First-principles data

| Formula | Symmetry | System | Functional | Remark | Result | experiment |
|---|---|---|---|---|---|---|
| ordered W₀.₅Mo₀.₅Ru₃ | P6̄m2 | - | PET-OMat-S (machine-learned potential) | without LO-TO splitting | highest Γ-point phonon frequency 215 cm⁻¹ | - |
| zirconium(IV) sulfide | Fm3̄m | - | PET-OMAD-S (machine-learned potential) | - | atomic volume 20 A^3/atom | - |
| rutile (titania) | - | +0.75% biaxial strain parallel to (001) | GFN1-xTB (tight binding) | - | atomic volume 9 A^3/atom | unstrained TiO2 (P42/mnm): volume = 10.41 Å³/atom (diffraction) |
| F₉O₃V₄ | C2 | - | PBE+U | - | net magnetization 0.3 μB per atom | - |
| HfN₂V | Pmmm | -2.25% (001) biaxial strain, out-of-plane dimension fixed | DFT-PBE | - | average nearest-neighbour interatomic distance 2.154 Å; shortest center-to-vertex distance in the N coordination polyhedron 2.154 Å; longest N–X distance (X = first-shell neighbor) 2.189 Å | - |
| HfPtSe₂Te₂ | - | sheet | DFT-PBE | doubtful | EA 5.0 eV | - |
| TaMoSe4 | - | sheet, -3% uniaxial strain in its plane, at right angles to a shortest lattice vector | PET-MAD-S 1.6 (machine-learned potential) | without LO-TO splitting | highest Γ-point phonon frequency 321 cm⁻¹ | - |
| beta-cuprous chloride | - | uniaxial strain ε = +0.8% along [11̄00] | DFT-PBE | - | direction-averaged hole mass mh (harmonic mean) 0.901 m_0; E_strain 0.122 meV/atom; σ (uniaxial, tension positive) 0.248 GPa | unstrained CuCl (F-43m): hole mass = 2 m_e (experimental value from a literature table) |